Computed values

Calculations on monoclinic S (elemental sulfur) (C2/c) (at 2 GPa) with PBEsol0 yield a calculated direct band gap of 3.873 eV.
With HSE06 hybrid DFT, we obtain for rhombohedral Li5HF4 (R-3m) (+3% biaxial strain in the (0001) plane) a calculated direct band gap of 6.961 eV, a hole effective mass (harmonic mean over directions) of 1.496 m_0, a strain energy of 6.151 meV/atom and a mean biaxial stress (tension positive) of 4.359 GPa.
Calculations on triclinic Zn5CdS2Se4 (P1) with r2SCAN meta-GGA yield a calculated direct band gap of 1.882 eV.
In experiments on HfSe2 (1T, P-3m1), the smallest direct gap is 2.02 eV (reflectivity). Calculations on orthorhombic HfSe2 (hafnium(IV) selenide) (Pnma) with HSE06 hybrid DFT yield a calculated direct band gap of 0.813 eV.
Calculations on triclinic CsGaBr6 (P1) with evGW0@r2SCAN yield a calculated direct band gap of 5.489 eV.
Calculations on monoclinic Ti2PtSe6 (C2/m) (at 3 GPa) with HISS (remark: doubtful) yield a calculated direct band gap of 0.260 eV.
With HSE06 hybrid DFT, we obtain for PdGeS (Pca21) (-0.75% biaxial strain in the (010) plane) a calculated direct band gap of 1.070 eV, a median energy of optical excitations of 3.122 eV, a strain energy of 1.757 meV/atom and a mean biaxial stress (tension positive) of -2.138 GPa.
With mBEEF, we obtain for orthorhombic Ag2GeSiTe4 (Fmm2) (+2% uniaxial strain along [001], other dimensions held) a calculated direct band gap of 0.296 eV.
When Ga2S3 (Cc) is measured, the band gap is 3.2 eV. Calculations on monoclinic Ga2S3 (digallium trisulfide) (Cm) with r2SCANh yield a calculated direct band gap of 2.597 eV.
Experiment gives unstrained ZnTiO3 (R-3) a band gap of 3.1 eV. With TASK, we obtain for LiNbO3-type zinc metatitanate (+0.75% shear strain between [0001] and [1-100]) a calculated direct band gap of 3.686 eV.
Calculations on orthorhombic beryllium silicon nitride with TASK yield a calculated direct band gap of 6.750 eV.
Calculations on triclinic CaZrSiGeO7 (P1) with SG4 yield a calculated direct band gap of 4.591 eV.
Calculations on ilmenite-type calcium metastannate (+0.75% shear strain between [0001] and [1-100]) with HSE06 hybrid DFT yield a calculated direct band gap of 5.108 eV, a strain energy of 0.137 meV/atom and a shear stress τ of 0.445 GPa.
With HSE06 hybrid DFT, we obtain for orthorhombic Ag2SnSe3 (Cmc21) a calculated direct band gap of 0.731 eV.
With B3LYP, we obtain for monoclinic CdHg2S2Se (C2) a calculated direct band gap of 2.113 eV.
Calculations on monoclinic As3N5 (C2/c) (on the lattice of P3N5) with revPBE0 yield a calculated direct band gap of 5.095 eV.